Calculated properties

[GLLB-SC] calcite-type GaBO3 (remark: doubtful): direction-averaged hole mass mh (harmonic mean) = 1.528 m₀
[PBEsol] monoclinic YIn2Al2N5 (Cm) (remark: doubtful: it includes the strain energy of another functional's geometry): formation enthalpy = -0.8 eV/atom
[PBEsol] VTaNbC3 (P-3m1), P-3m1 order with 33% unlike pairs: calculated bandgap energy = 0.0 eV
[HSE06] Pb2Sn8Se5Te5 (Cm): calculated bandgap energy = 0.3 eV
[PBE] A15 V3Ga: crystallographic density Dx = 6.738 g/cm3, average nearest-neighbor distance = 2.464 Å, unit-cell edge length a = 4.787 Å, mean distance d_avg of the 14 nearest atoms from the V site = 2.782 Å [measured: density = 6.6 g/cm³ (A15 (Cr3Si type)), a = 4.816 Å (A15)]
[WC] hexagonal SiO2 (P6222), +2.4% biaxial strain parallel to (10-10), zero out-of-plane strain (remark: doubtful: the result may have an error that comes from the set-up or the analysis): electron band mass = 1.48 m₀ [measured: SiO2 (amorphous): electron mass = 0.5 m_e (film, tunnelling effective mass, thermally grown thin oxide, Fowler-Nordheim tunnelling)]
[LDA] orthorhombic Sn2SSe (Amm2), -2% equibiaxial strain in (001): volume per atom = 23 A^3/atom
[PBE+D4] cubic In2O (Pn-3m): total DOS at the Fermi energy = 0.480 states/eV per atom
[r2SCAN+D3(BJ)] monoclinic Si2CGe (Cm) (remark: doubtful: it includes the strain energy of another functional's geometry): formation enthalpy = 0.2 eV/atom
[AM05] Ti4CN3 (Cmmm), +1% biaxial strain in the (100) plane: volume per atom = 10 A^3/atom
[GLLB-SC] cubic K3Bi: calculated minimum direct band gap = 1.847 eV
[vdW-DF-cx] graphite (C) (P63/mmc): lowest optical phonon frequency at Γ (imaginary shown as negative) = 59.69 cm-1
[PBE] wurtzite AlN (P63mc) (remark: without LO-TO splitting): highest-frequency Γ mode without LO–TO splitting = 706 cm-1 [measured: AlN (F-43m): highest zone-centre phonon = 646 cm⁻¹ (film, infrared spectroscopic ellipsometry)]
[GFN1-xTB (tight binding)] tetragonal Pb2SeTe (P4mm): volume per atom = 29 A^3/atom
[PBE+U] rhombohedral Mn3Ni4AgO12 (R-3): unit-cell edge length a = 10.68 Å, cell parameter along the c axis = 6.020 Å
[MACE-MPA-0 (machine-learned potential)] MgIr6Ga6 (P6/mmm): formation enthalpy = -0.3 eV/atom
[PBEsol] rock-salt HoBi: unit-cell edge length a = 6.280 Å, crystallographic density Dx = 10.03 g/cm3, average nearest-neighbor distance = 3.140 Å, min. Bi–1NN distance = 3.140 Å, maximum distance from Bi to its first-shell neighbors = 3.140 Å [measured: a = 6.229 Å (rock salt)]
[optB88-vdW] LaRu4P12 (Im-3), -1.5% biaxial strain in the (001) plane: volume per atom = 16 A^3/atom
[PBEsol] RuFeBr6, 2D slab, biaxially strained in plane by -1.6% (remark: doubtful): density of states N(E) averaged over approximately EF ± 0.2 eV = 1.217 states/eV per atom, DOS spin polarization near EF = 21.67 %, maximum local spin moment = 3.550 Bohr magnetons, E_strained − E_unstrained = 2.333 meV/atom, avg. in-plane σ2D (tension > 0) = -0.458 N/m
[PBE+U] rhombohedral CoCO3 (R-3c), +1.5% [0001] uniaxial strain: magnetization M = 0.0 Bohr magnetons per atom
[PBEsol] BiSbCl6, sheet: EA = 4.3 eV
[WC] monoclinic MnGeS2 (C2/m), -1% equibiaxial strain in (001): maximum local spin moment = 4.117 Bohr magnetons
[PBEsol] CsCl-type CsBr: calculated bandgap energy = 4.4 eV [measured: band gap = 7.3 eV]
[LDA] monoclinic HfMoN (Pm): density of states N(E) averaged over approximately EF ± 0.4 eV = 0.500 states/eV per atom
[MACE-MPA-0 (machine-learned potential)] Ga3AlSb3As (R3m): volume per atom = 28 A^3/atom
[PBEsol] monoclinic Sc5Al2P7 (C2/m), +2% biaxial strain parallel to (010), zero out-of-plane strain: calculated bandgap energy = 0.0 eV
[rev-vdW-DF2] hexagonal BAs (P63/mmc): crystallographic density Dx = 3.911 g/cm3, average nearest-neighbor distance = 1.956 Å, unit-cell edge length a = 3.388 Å, cell parameter along the c axis = 7.325 Å, mean distance d_avg of the 3 nearest atoms from the As site = 1.956 Å [measured: BAs (F-43m): density = 5.22 g/cm³]
[PBEsol] hexagonal Y5Si3 (P63/mcm), -0.5% [0001] uniaxial strain: volume per atom = 24 A^3/atom
[PBEsol] CdHgSSe (P3m1): elastic constant C44 = 12.32 GPa, Poisson's ratio from the Hill-averaged bulk and shear moduli = 0.377, speed of sound (longitudinal, polycrystalline) = 3.387 km s⁻¹, aggregate shear-wave velocity VS = 1.505 km s⁻¹, θD from elastic constants = 168.8 K
[PET-MAD-S 1.6 (machine-learned potential)] zinc-blende BeTe: volume per atom = 23 A^3/atom
[optB88-vdW] rhombohedral GeSi11 (R3): calculated bandgap energy = 0.5 eV
[PBEsol] PdAu2InSn (P3m1): density of states N(E) averaged over approximately EF ± 0.2 eV = 0.323 states/eV per atom